Simulation summary

| Crystal | Space group | System | Functional | Remark | Result | lab value |
|---|---|---|---|---|---|---|
| La3YSb4 | Cmmm | - | MACE-MPA-0 (machine-learned potential) | - | shear modulus (Hill average) 31.44 GPa; Young's modulus (Hill average) 78.30 GPa; Poisson's ratio (Hill average) 0.245; longitudinal speed of sound in a polycrystal 3.917 km/s; transverse speed of sound in a polycrystal 2.275 km/s; elastic Debye temperature 232.2 K | - |
| Mg4Cl3FAt4 | I-42m | - | HSE06+D3 | - | volume 27.8 Å³/atom | - |
| MgGa2SnO6 | R3 | - | MACE-MPA-0 (machine-learned potential) | - | shear modulus (Hill average) 75.49 GPa; Young's modulus (Hill average) 196.7 GPa; elastic constant C11 297.1 GPa; elastic constant C12 135.8 GPa; elastic constant C13 95.02 GPa; elastic constant C33 262.9 GPa | - |
| hafnium orthosilicate (HfSiO4) | I-4m2 | - | r2SCAN meta-GGA | without LO-TO splitting | highest zone-center phonon 811 cm-1 | HfSiO4 (I41/amd): highest zone-centre phonon = 1022 cm⁻¹ (powder, Raman spectroscopy) |
| HfTiNbPd | P4mm | - | r2SCAN meta-GGA | - | resistivity at 300 K 25.7 μΩ cm | - |
| TiNiGa | P-62m | - | r2SCAN meta-GGA | - | density of states within about 0.4 eV of the Fermi level 0.573 states/eV per atom | - |
| MgHgS2 | Cm | - | PBE0 | - | volume 22.2 Å³/atom | - |
| HgSnSe | Cmme | +2% biaxial strain in the (001) plane, other dimensions held | r²SCAN+rVV10 | - | density of states within about 0.2 eV of the Fermi level 0.112 states/eV per atom; mean in-plane stress, positive in tension 2.075 GPa | - |
| Sc6YBiO12 | R-3 | - | TPSS | doubtful: it includes the strain energy of another functional's geometry | formation energy -3.20 eV/atom | - |
| TiNbV4 | F-43m | - | HSE06 hybrid DFT | - | volume 14.6 Å³/atom | - |
| SrPtSb | P63/mmc | - | DFT (PBEsol) | - | resistivity times mean free path, ρλ (along c) 37.48 10⁻¹⁶ Ω m² | - |
| GaAlO3 | R32 | - | DFT-LDA | - | computed smallest direct gap 4.272 eV | GaAlO3 (alloy, R-3c): band gap = 6.45 eV (film, XPS energy-loss onset) |
| NbRuIrCo | Pmmm | -1.6% biaxial strain in the (001) plane | DFT (PBEsol) | - | density of states within about 0.2 eV of the Fermi level 0.842 states/eV per atom; mean Fermi velocity 4.101 10⁵ m/s; energy relative to the unstrained cell 10.32 meV/atom; mean in-plane stress, positive in tension -7.675 GPa | - |
| Cs2Sn2PSb | P3m1 | - | SOGGA11 | - | bulk modulus 16 GPa | - |
| LaAuAl3 | I4mm | - | r2SCAN meta-GGA | - | lattice constant a 4.374 Å; lattice constant c 10.90 Å; density 6.640 g/cm³; mean distance to the nearest neighbour 2.676 Å | a = 4.366 Å (295 K) |
| Pt2Te | P63/mmc | +4.5% uniaxial strain along [1-100], other dimensions held | r2SCAN meta-GGA | - | density of states within about 0.2 eV of the Fermi level 0.504 states/eV per atom; energy relative to the unstrained cell 24.28 meV/atom; uniaxial stress, positive in tension 8.514 GPa | - |
| zinc-blende beryllium sulphide | F-43m | +1.5% biaxial strain in the (001) plane | r2SCAN meta-GGA | - | volume 14.7 Å³/atom | - |
| rock-salt MgSe | Fm-3m | - | DFT (PBEsol) | - | shear modulus (Hill average) 44.55 GPa; Young's modulus (Hill average) 108.9 GPa; energy relative to the zinc blende structure -49.98 meV/atom; Poisson's ratio (Hill average) 0.223; longitudinal speed of sound in a polycrystal 5.425 km/s | - |
| ordered PtSe0.5S0.5 | Fmmm | -2.25% uniaxial strain along [100] | HSE06 hybrid DFT | - | lowest optical phonon at the zone centre (negative if imaginary) 82.05 cm⁻¹ | - |
| chalcostibite copper antimony disulfide | - | +1.2% biaxial strain in the (100) plane | DFT (PBEsol) | - | lowest optical phonon at the zone centre (negative if imaginary) 30.79 cm⁻¹; mean lattice thermal conductivity at 300 K 2.861 W/(m K); mean lattice thermal conductivity at 300 K with a single isotope of each element 2.870 W/(m K) | unstrained CuSbS2 (Pnma): thermal conductivity = 1.5 W/(m K) (300 K) |
| ScBiO4 | C2/c | - | DFT (PBEsol) | - | transverse speed of sound in a polycrystal 2.661 km/s; elastic Debye temperature 389.5 K | - |
| SrAg2Se2 | P-3m1 | - | optB88-vdW | - | hole mass (harmonic mean over directions) 0.240 m_e; shear modulus (Hill average) 17.30 GPa; Young's modulus (Hill average) 46.74 GPa; elastic constant C11 80.05 GPa; elastic constant C12 41.72 GPa | - |
| Zr3Ru6SnGe2 | Immm | - | HSE06 hybrid DFT | - | highest zone-centre vibration of the computed cell 265.3 cm⁻¹; energy of mixing from ZrRu2Sn and ZrRu2Ge in the Fm-3m structure 11.89 meV/atom | - |
| BeCdSe2 | P-4m2 | - | r2SCAN meta-GGA | - | density 5.160 g/cm³; mean distance to the nearest neighbour 2.373 Å; lattice constant a 3.913 Å; lattice constant c 5.872 Å; mean distance from the Cd site to its 4 nearest neighbours 2.623 Å | - |
| GaAl6Sb3As4 | C2/m | - | SCAN+rVV10 | - | volume 20.4 Å³/atom | - |
| LaSc2NC2 | P-3m1 | - | r2SCAN meta-GGA | - | formation energy -0.55 eV/atom | - |
| MgWRu2 | P4/mmm | - | PBEsol+SOC | doubtful: it includes the strain energy of another functional's geometry | formation energy -0.07 eV/atom | - |
| InGa2PSb2 | P3m1 | - | HSE06 hybrid DFT | - | computed band gap 0.00 eV | - |
| BaPbF4 | P4/mmm | - | DFT-LDA | - | electron effective mass 0.51 m_e | - |
| magnesium cyanamide (MgCN2) | P63/mmc | +4.5% shear strain between [1-100] and [0001] | r2SCAN meta-GGA | - | energy relative to the unstrained cell 0.394 meV/atom; shear stress 0.315 GPa | - |
| LaCu2Sn3 | P6/mmm | - | MACE-MPA-0 (machine-learned potential) | - | lowest optical phonon at the zone centre (negative if imaginary) -47.23 cm⁻¹ | - |
| K2Na2SSe | P4mm | - | Hartree-Fock | - | volume 29.7 Å³/atom | - |